First-principles data

r²SCANh predicts that lithium metaborate (C2, #5) has a theoretical band gap of 7.08 eV. As measured, LiBO2 (P21/c) has an optical gap of 7.56 eV (vacuum-UV transmission cutoff).